With r2SCAN+U, we obtain for CoPa₂O₆ (C2/m) a maximum atomic magnetic moment μ_max of 2.65 μ_B, a Js of 0.00 T and a ferromagnetic stabilization energy relative to the lowest competing magnetic order of -1 meV per magnetic atom.
With r2SCAN+rVV10, we obtain for DyAl(BO3)2 (C2) an E_f of -3.12 eV per atom.
Calculations on O3-NaVO₂ with r2SCAN+U yield a density of 4.21 g cm⁻³ and an E_compound − E_competing phases of -68 meV atom⁻¹.
Calculations on Ca₂FeO₃Cl (P4/nmm) with r2SCAN+U yield a density of 3.61 g cm⁻³ and an E_compound − E_competing phases of 6 meV atom⁻¹.
With r2SCAN+rVV10, we obtain for CsThI₃ (Imm2) an E_f of -1.34 eV per atom.
With HSE06 hybrid DFT, we obtain for AgBaN (P4₂/mmc) a computed energy band gap of 0.25 eV.
With r2SCAN+rVV10, we obtain for Rb₂Be₂O₃ (R-3c) a volume of 15.4 Å³/atom.
With r2SCAN meta-GGA, we obtain for ScBe₂Si₂ (I4/mmm) a net magnetic moment μ of 0.00 μ_B/atom.
Calculations on Cu₃FeO₄ (Ibam) with r2SCAN meta-GGA yield a density of 5.95 g cm⁻³, an E_compound − E_competing phases of 85 meV atom⁻¹ and a cohesive energy Ec of 4.38 eV per atom.
With r2SCAN+rVV10, we obtain for Rb₂AgSb (Cmcm) a density of 4.51 g cm⁻³, an E_compound − E_competing phases of -21 meV atom⁻¹ and a cohesive energy Ec of 2.37 eV per atom.
Calculations on Ca₃Fe₂O₅Br₂ (Imm2) with r2SCAN+rVV10 yield a volume of 15.5 Å³/atom.
With r2SCAN meta-GGA, we obtain for RbAgAlF₆ (Imma) an E_f of -2.88 eV per atom.
Calculations on CsMnSb (P4/nmm) with DFT (PBE) yield a computed minimum direct energy gap of 0.73 eV.
With HSE06 hybrid DFT, we obtain for rubidium cobalt trichloride (Pm-3m) a computed minimum direct energy gap of 3.97 eV and a density of 3.42 g cm⁻³.
Calculations on alpha-tin monoxide (P4/nmm) with r2SCAN+U yield a volume of 17.9 Å³/atom. When it is measured, the volume is 17.48 Å³/atom (diffraction).
With r2SCAN+U, we obtain for KAgNiF6 (F-43m) a volume of 14.5 Å³/atom.
Calculations on thortveitite (scandium disilicate) with r2SCAN0 yield a volume of 11.3 Å³/atom. Experimentally, it has a volume of 11.47 Å³/atom (diffraction).
With r2SCAN meta-GGA, we obtain for Na₂CuP (P6₃/mmc) a modulus of elasticity in shear of 30 GPa and a modulus of elasticity of 73 GPa.
With r2SCAN meta-GGA, we obtain for Y₂Ni₉Ga (Cmmm) a density of 7.95 g cm⁻³, an E_compound − E_competing phases of 4 meV atom⁻¹, a cohesive energy Ec of 4.79 eV per atom and a density of states at the Fermi level of 0.72 per eV per atom.
Calculations on Y₂ZrO₅ (C2/m) with r2SCAN meta-GGA yield an E_f of -3.80 eV per atom.
Calculations on ArTl₂PdF₆ (I4/mmm) with r2SCAN meta-GGA yield an E_f of -1.59 eV per atom.
Calculations on Tl₂AgCuTe₂ (Pmc2₁) with r2SCAN+rVV10 yield an E_f of -0.20 eV per atom.
With r2SCAN+U, we obtain for CoTiF₈ (C2/m) an E_f of -2.59 eV per atom.
With HSE06 hybrid DFT, we obtain for cubic perovskite CsYbF₃ a computed energy band gap of 1.84 eV.
With r2SCANh, we obtain for cadmium pyroborate (P-1) a computed energy band gap of 4.09 eV.
With HSE06 hybrid DFT, we obtain for As₅Te₇I (Cm) a computed minimum direct energy gap of 0.78 eV.
Calculations on GdCu₃S₃ (P-31m) with DFT (PBE) yield an E_f of -0.87 eV per atom.
With r2SCAN meta-GGA, we obtain for LiAl₂RuO₆ (R3) a modulus of elasticity in shear of 120 GPa and a modulus of elasticity of 299 GPa.
Calculations on vanadium(III) oxybromide (R-3m) with r2SCAN+rVV10 (remark: the magnetic order is undecided) yield a maximum atomic magnetic moment μ_max of 1.58 μ_B, a Js of 0.49 T and a ferromagnetic stabilization energy relative to the lowest competing magnetic order of 0.3 meV per magnetic atom.
Calculations on calcium hafnate (R3c) with an optimally tuned hybrid (PBE-based, with a spin-orbit correction) yield a computed difference between the minimum direct gap and the fundamental gap with the optimally tuned hybrid functional of 0.01 eV.
Calculations on BaSrTcO₄ (P4/nmm) (double counting: following, kelvin: 600) with PBEsol+DMFT at 600 K, paramagnetic yield a DMFT band gap in the paramagnetic phase of 0.8 eV, a max. long-lived local moment mz (DMFT, PM phase) of 2.5 μ_B and a largest equal-time local moment along one axis in DMFT of 2.79 μ_B.
Calculations on KBiTe₂ (R-3m) with a calculation of effective masses (r2SCAN on HSE06's structure, without spin-orbit coupling) yield a smallest principal value of the conduction-band effective mass tensor of 0.13 m_0, a largest principal value of the conduction-band effective mass tensor of 1.65 m_0, a conduction-band density of states effective mass of 0.28 m_0, an interband spacing to the next-higher band at the electron band edge of 0.83 eV, a minimum interband spacing to the next-higher band over near-edge electron states of 0.75 eV and an abs(Ec↑ − Ec↓) of 0.00 eV.